Benchmark for NaMgBi (P4/nmm)

Lattice constant a. Calculations give 4.716 Å with r²SCAN. Measurements give 4.712 Å (single crystal, 298 K, single-crystal X-ray diffraction).

Lattice constant c. Calculations give 7.795 Å with r²SCAN. Experiment gives 7.816 Å (single crystal, 298 K, single-crystal X-ray diffraction).